Calculated properties

Cd6S3Se2Te (Cm) was studied in r2SCAN meta-GGA, where its lattice parameter a equals 15.88 Å, its b equals 4.307 Å and its unit-cell parameter c equals 10.21 Å. Within r2SCAN meta-GGA, Si substituting for N (site 3 of 5) in Y2Sc2InN5 (R3m) (1 in 15) is found to have a computed HOMO-LUMO gap of 0.000 eV. O substituting for P in InGaP2 (R-3m) (1 in 14) was studied in DFT (PBEsol), where its density of states N(E) averaged over approximately EF ± 0.4 eV equals 0.407 states/eV per atom. Within DFT (PBE), the (100) facet of Ba4In2S5Te2 (P4/mbm) (film 12.7 angstroms in thickness) is found to have a conduction band minimum below the vacuum level of 2.8 eV. In the lab, bulk Al2O3 (phase not stated) shows a band gap of 8.7 eV (approximate value). The (11-20) facet of aluminum(III) oxide (R-3) (film 9.6 angstroms in thickness) was studied in DFT-LDA, where its computed energy gap equals 3.6 eV. In experiments on Sb2Se3 (Pnma), the formation enthalpy is -127.6 kJ/mol (orthorhombic, 298 K). orthorhombic diantimony triselenide (Pnma) was studied in PBEsol+D3(BJ) (remark: doubtful: it includes the strain energy of another functional's geometry), where its enthalpy of formation equals -0.2 eV atom⁻¹. The (11-20) surface of InAl2N2P (P3m1) (3.5 Å film) was studied in r2SCAN meta-GGA, where its VBM depth below vacuum equals 5.9 eV. Within DFT (PBEsol), the (100) facet of Li-Sc compound LiSc (P4/nmm) (film 8.0 angstroms in thickness) is found to have an average nearest-neighbor distance of 3.037 Å, a film thickness t from the outermost nuclear positions of 8.288 Å and a minimum nearest-neighbour distance of 2.935 Å. ordered InSb0.25P0.75 (P-43m) was studied in DFT (PBEsol), where its bulk modulus equals 58 GPa. Measurements on unstrained ThGa2 (P6/mmm) find a = 4.249, c = 4.253 Å (diffraction). the Th-Ga compound ThGa2 (P6/mmm) (biaxially strained by -0.75% in the (0001) plane) was studied in DFT (PBEsol), where its lattice parameter a equals 4.188 Å and its unit-cell parameter c equals 4.222 Å. Experimentally, Ga2S3 (Cc) has a band gap of 3.2 eV. digallium trisulfide (Imm2) was studied in HSE06 hybrid DFT, where its computed energy gap equals 2.6 eV. Within DFT (PBEsol), a Cd substitutional on In (site 3 of 3) in AsIn6Sb5 (P-4m2) (1 of 12 replaced) (remark: doubtful: a missing or small moment may come from starting with too little spin, or none) is found to have a total spin magnetic moment of the cell of 0.000 μB and a maximum local spin moment of 0.000 μB.